DFT results

| Compound | Space group | Method | Cell volume per atom [Å³/atom] | measured |
|---|---|---|---|---|
| YVO4 (yttrium orthovanadate) | I4_1/amd | r2SCAN+rVV10 | 13 | volume 13.28 Å³/atom (diffraction) |
| NaKS | Pnma | r2SCAN+rVV10 | 24 | - |
| ErSiO | R-3m | r2SCAN+rVV10 | 17 | - |
| MgSc2N | P6_3/mmc | DFT-r2SCAN | 18 | - |
| SnPd5Y | P4/mmm | DFT-r2SCAN | 18 | - |
| orthorhombic lanthanum tantalate | - | DFT-r2SCAN | 14 | volume 13.72 Å³/atom (diffraction) |
| CuCo2Si4 | R-3m | DFT-r2SCAN | 12 | - |
| Mg4ScLi3 | Im-3m | DFT-r2SCAN | 22 | - |